Simulation summary

[HSE12s] Hf3Te [P1], neutral Te vacancy, 32-atom cell: DOS within ~0.4 eV of E_F = 0.548 states/eV per atom
[v2-sregTM] intermetallic Ta3Pt [#223], point defect Pd_Pt, 1/8 substitution: DOS within ~0.4 eV of E_F = 0.998 states/eV per atom
[r2SCAN meta-GGA] Ti2Nb2CN3 [C2/m], O substituting for N (next to 3 Nb and 3 Ti), 16.7% O: DOS within ~0.4 eV of E_F = 0.346 states/eV per atom
[r²SCAN+rVV10] D03 Fe3Ge, point defect Sb_Ge, 1/8 substitution: DOS within ~0.4 eV of E_F = 0.765 states/eV per atom, near-E_F spin polarization = -49.48 %, total spin moment m_s of the cell = 57.08 μB, highest spin moment of any atom = 2.744 μB
[r2SCAN meta-GGA] intermetallic HfCuAl5 [#123], neutral point defect B_i, 28-atom supercell: DOS within ~0.4 eV of E_F = 0.385 states/eV per atom
[HSE06 hybrid DFT] intermetallic PtPdCuSn [#119], point defect Ag_Pt, 1/8 substitution: DOS within ~0.4 eV of E_F = 0.310 states/eV per atom
[DFT-LDA] SnHf4AsN2 [#187], point defect Zr_Hf (site 2 of 2), 1/16 substitution (remark: doubtful): DOS within ~0.4 eV of E_F = 0.381 states/eV per atom
[DFT (PBEsol)] intermetallic Ca2Au3Zn4Al [#115], neutral point defect Al_Au (5-fold site), 30-atom supercell: DOS within ~0.4 eV of E_F = 0.439 states/eV per atom
[r²SCAN+SOC] WTaS3Se, 2D sheet: DOS within ~0.4 eV of E_F = 0.360 states/eV per atom
[DFT (PBEsol)] Ca2Rh3P (calcium rhodium phosphide) [#166], neutral point defect Ca_Rh, 24-atom supercell: DOS within ~0.4 eV of E_F = 0.485 states/eV per atom
[r2SCAN meta-GGA] Sc3Bi2Te (scandium bismuth telluride) [#15]: DOS within ~0.4 eV of E_F = 0.501 states/eV per atom
[HISS] Sr2Pt4NiGe3 (strontium platinum nickel germanide) [#115], point defect Ga_Pt (site 2 of 3), doped with 6.25% gallium: DOS within ~0.4 eV of E_F = 0.409 states/eV per atom
[r2SCAN meta-GGA] ordered LaNi2Ge0.5Si1.5 [#115], neutral point defect Ge_Si (4-fold site), 30-atom supercell: DOS within ~0.4 eV of E_F = 0.601 states/eV per atom
[DFT-LDA] gamma-Ni: DOS within ~0.4 eV of E_F = 1.588 states/eV per atom, near-E_F spin polarization = -59.58 %, highest spin moment of any atom = 0.629 μB; vs measured: ordered moment = 0.6 μB (for Ni, reduced to saturation at 0 K)
[DFT-LDA] intermetallic Ti2Ag [#139], point defect In_Ti, 1/18 substitution: DOS within ~0.4 eV of E_F = 0.823 states/eV per atom
[HSE12s] intermetallic WRh3Al2 [#123]: DOS within ~0.4 eV of E_F = 0.236 states/eV per atom
[r2SCAN meta-GGA] ZrNb2Fe9 [R-3m]: DOS within ~0.4 eV of E_F = 0.761 states/eV per atom, near-E_F spin polarization = -9.96 %, highest spin moment of any atom = 2.364 μB
[r²SCAN+D3(BJ)] 4Hb-TaS2, point defect Sb_Ta (site 1 of 2), 1/12 substitution: DOS within ~0.4 eV of E_F = 0.505 states/eV per atom
[r²SCAN+SOC] LaRhSi (lanthanum rhodium silicide) [#198]: DOS within ~0.4 eV of E_F = 0.414 states/eV per atom
[DFT (PBEsol)] ordered InP0.25As0.75 [#166]: DOS within ~0.4 eV of E_F = 0.469 states/eV per atom
[HSE06 hybrid DFT] intermetallic HfRh2Al5 [#139], neutral point defect V_Rh, 40-atom supercell: DOS within ~0.4 eV of E_F = 0.292 states/eV per atom
[DFT (PBEsol)] TiNb2Ge2 (titanium niobium germanide) [#127], neutral point defect V_Ti, 30-atom supercell: DOS within ~0.4 eV of E_F = 0.475 states/eV per atom
[AM05] intermetallic CaScTiPt2 [#119]: DOS within ~0.4 eV of E_F = 0.783 states/eV per atom
[HSE06 hybrid DFT] Ti3CoSi2 (titanium cobalt silicide) [#58]: DOS within ~0.4 eV of E_F = 0.494 states/eV per atom
[HISS] In8GaSi [P1]: DOS within ~0.4 eV of E_F = 0.378 states/eV per atom
[r²SCAN+SOC] Zr2AuAg [I4/mmm]: DOS within ~0.4 eV of E_F = 0.936 states/eV per atom
[BLYP] intermetallic CaAuBi [#166]: DOS within ~0.4 eV of E_F = 0.177 states/eV per atom
[r²SCAN+SOC] intermetallic ZrNbBi [#69]: DOS within ~0.4 eV of E_F = 0.545 states/eV per atom
[vdW-DF-cx] NbMo3Se4Te4 [P3m1]: DOS within ~0.4 eV of E_F = 0.332 states/eV per atom
[rMS-RPBEl] intermetallic Ti2Sn [#194] (remark: doubtful: the average over energy may be far from the value at the Fermi level itself, and can even change the other way): DOS within ~0.4 eV of E_F = 0.844 states/eV per atom
[HISS] ordered Sc3In0.25Al0.75 [#123]: DOS within ~0.4 eV of E_F = 1.073 states/eV per atom
[DFT (PBEsol)] NbRu6Al5 [C2/m], Sn substituting for Al (site 3 of 3), 1 in 10: DOS within ~0.4 eV of E_F = 0.605 states/eV per atom